Calculated properties

trigonal As4NI (P3m1) / DFT (LDA) / formation energy from the elements 0.2 eV/atom
As2S3, atomically thin sheet, in the unit cell of As2Se3 / PBE0@PBE / calculated min. direct gap 1.965 eV
wurtzite SiGe (P63mc) / vdW-DF-cx / lowest zone-centre optic mode frequency (negative when imaginary) 63.78 cm⁻¹
cubic Ni3RhAl4 (Im-3m) / DFT-PBE (remark: without LO-TO splitting) / highest Γ-point phonon frequency 362 cm⁻¹
hexagonal Cu6ZnGe (P-6m2) / DFT-PBEsol / formation energy from the elements -0.1 eV/atom
orthorhombic MgCd2Zn3O6 (C222), biaxial ε∥ = +1%, (010) plane / DFT-PBE / hole effective mass mh* harmonically averaged over directions 0.381 mₑ / energy difference ΔE with respect to the unstrained lattice 0.634 meV/atom / half-trace of the in-plane stress tensor (compression negative) 0.762 GPa
Bi3P4, atomically thin sheet, in the unit cell of Bi3Se4 / DFT (LDA) / mean density of states in a window of roughly ±0.2 eV centred on EF 0.845 states/eV per atom
L12 TiPt3, biaxial ε∥ = -1.2%, (001) plane / AM05 / mean atomic volume 15 Å³/atom [measured: unstrained TiPt3 (Pm-3m): volume = 14.80 Å³/atom (diffraction)]
monoclinic GeHf5N8 (Pm) / DFT-PBE / compression modulus 121 GPa
rhombohedral Hf6TaC7 (R-3m) / rVV10 / mean density of states in a window of roughly ±0.4 eV centred on EF 0.189 states/eV per atom
ZnSe, +3.6% biaxial strain parallel to (001), zero out-of-plane strain / DFT-PBEsol / effective mass of electrons 0.08 mₑ [measured: unstrained ZnSe (zincblende, F-43m): electron mass = 0.14 m_e]
tetragonal Li5HfNAs2 (P4/mmm) / WC / mean density of states in a window of roughly ±0.2 eV centred on EF 0.098 states/eV per atom